| Crystal | Space group | System | lab value | Theory | Remark | Result |
|---|---|---|---|---|---|---|
| FeV2P2O10 | P21/c | - | - | PBE+U | - | maximum local spin moment 3.740 μB |
| B1 indium antimonide | - | under uniaxial strain of -1% in the [111] direction | unstrained InSb (F-43m): highest zone-centre phonon 179.5 cm⁻¹ (300 K, THz-TDS and far-FTIR reflectivity) | PET-MAD-S 1.6 (machine-learned potential) | without LO-TO splitting | highest Γ-point phonon frequency 99 cm-1 |
| InGaSSe | - | sheet | - | PBEsol | doubtful | ionization energy 5.73 eV |
| Ru7Rh | Amm2 | sheared by +2.4% between the [001] and [100] axes | - | vdW-DF2 | - | electronic density of states near the Fermi level (within about 0.2 eV) 0.885 states/eV per atom |
| wurtzite zinc sulphide | - | - | C33 140 GPa (single crystal, ultrasonic), C44 28.6 GPa | PBEsol | - | C33 148.0 GPa; C44 28.34 GPa |
| Na2NCl | P-6m2 | - | - | PET-MAD-S 1.6 (machine-learned potential) | - | volume per atom 19.0 Å3/atom |
| α-BeCl2 | Ibam | +2% biaxial strain in the (100) plane, other dimensions held | - | r2SCAN+D3(BJ) | - | computed E_gap 7.16 eV |
| HfZrO4 (HZO) | P-4m2 | - | - | LDA | - | computed E_gap 4.10 eV |
| In2Ga2AsSb3 | R3m | - | - | PBE+D3(BJ) | without LO-TO splitting | highest Γ-point phonon frequency 241 cm-1 |
| ZrTiGe2 | P-6m2 | initial symmetry P-6m2 | - | vdW-DF-cx | - | formation energy from the elements -0.64 eV per atom |
| In6TeSe2S3 | Cm | - | - | PBE+D3(BJ) | - | hole conductivity effective mass (directional harmonic mean) 0.155 m_e |
| PdAuSn8 | C222 | sheared by +3.38% between the [001] and [100] axes | - | PBE | doubtful | electronic density of states near the Fermi level (within about 0.2 eV) 0.439 states/eV per atom; ΔE vs. the undeformed cell 2.105 meV per atom |
| AlB7N8 | Cm | - | - | r2SCAN+D3(BJ) | - | m_e* 1.47 m_e |
| Mo2Ru5Co | Amm2 | +2% biaxial strain in the (010) plane, other dimensions held | - | PBE | - | electronic density of states near the Fermi level (within about 0.2 eV) 0.948 states/eV per atom; ΔE vs. the undeformed cell 22.21 meV per atom; average in-plane stress (tensile positive) 12.59 GPa |
| InGaAlAs3 | P3m1 | - | - | PBEsol | - | C33 129.9 GPa; C44 30.86 GPa; Voigt-Reuss-Hill Poisson ratio ν_VRH 0.270; H_V (empirical estimate) 5.293 GPa; longitudinal acoustic velocity (polycrystalline average) 4.752 km/s; polycrystalline shear wave velocity 2.667 km/s |
| Al3PAs2 | Imm2 | under uniaxial strain of +1% in the [010] direction | - | LDA | - | m_e* 0.34 m_e |
| InCuSc2O4 | P-6m2 | - | - | MACE-MPA-0 (machine-learned potential) | - | formation energy from the elements -2.56 eV per atom |
| delafossite PdCoO2 | - | - | - | LDA | - | volume per atom 9.8 Å3/atom |
| PbMgFeH6 | F-43m | P = 8 GPa | - | MACE-MPA-0 (machine-learned potential) | - | volume per atom 8.3 Å3/atom |
| TiTaC2 | P4/mmm | - | - | PBEsol | - | C13 113.9 GPa; C33 704.9 GPa; C44 199.1 GPa; Voigt-Reuss-Hill Poisson ratio ν_VRH 0.202; longitudinal acoustic velocity (polycrystalline average) 7.844 km/s; polycrystalline shear wave velocity 4.796 km/s |
| TiNb2TaO8 | Pm | - | - | SevenNet-0 (machine-learned potential) | - | Voigt–Reuss–Hill shear modulus 66.59 GPa; polycrystalline Young's modulus (Hill) 178.3 GPa |
| HfSi3C4 | P3m1 | P = 3 GPa | - | PBE | - | m_e* 0.45 m_e |
| GeSi2 | I-4m2 | - | - | PBEsol | - | volume per atom 21.0 Å3/atom |
| VN | Fm-3m | on the lattice of NbN | - | PBEsol | - | net spin moment 0.34 μ_B/atom |
| BiSbTe2 | P3m1 | +2.4% biaxial strain in the (0001) plane | - | SevenNet-l3i5+D3(BJ) (machine-learned potential) | - | ΔE vs. the undeformed cell 5.140 meV per atom; average in-plane stress (tensile positive) 1.042 GPa |
| Sn4S7Te | P3m1 | +3% isotropic strain within the (0001) plane | - | r2SCAN+D3(BJ) | - | volume per atom 24.9 Å3/atom |
| HfZr2VN4 | P4mm | -1% isotropic strain within the (001) plane | - | PBE | - | electronic density of states near the Fermi level (within about 0.2 eV) 0.490 states/eV per atom; spin polarization near the Fermi level 29.31 %; maximum local spin moment 1.410 μB; ΔE vs. the undeformed cell 4.253 meV per atom; average in-plane stress (tensile positive) -5.841 GPa |
| MoReTe4 | P-6m2 | P = 4 GPa | - | r2SCAN+rVV10 | - | electronic density of states near the Fermi level (within about 0.2 eV) 0.571 states/eV per atom |
| Mn2Te3 | R-3c | -1.6% isotropic strain within the (0001) plane | - | MACE-MPA-0 (machine-learned potential) | - | volume per atom 25.2 Å3/atom |
| In2Ga3N5 | R3m | - | - | GFN1-xTB (tight binding) | - | Voigt–Reuss–Hill shear modulus 41.17 GPa; polycrystalline Young's modulus (Hill) 107.2 GPa; C11 146.1 GPa; C12 59.95 GPa; C13 56.61 GPa; C33 171.3 GPa |
| MnFePtNi | Cmmm | - | - | PET-OMat-S (machine-learned potential) | - | volume per atom 12.1 Å3/atom |
| zincblende gallium nitride | F-43m | - | GaN (hexagonal): bulk modulus 210 GPa (derived from measured elastic constants, Brillouin scattering) | r2SCAN | - | compression modulus 193 GPa |